{"formula": "Ba2ZnN2", "sg": "I4/mmm, no. 139", "case": "(100) biaxial strain, ε = -2%", "measured": "unstrained Ba2ZnN2 (I4/mmm): volume 22.51 Å³/atom (diffraction)", "xc": "MACE-MPA-0 (machine-learned potential)", "cell volume per atom [Å³ per atom]": 22.4}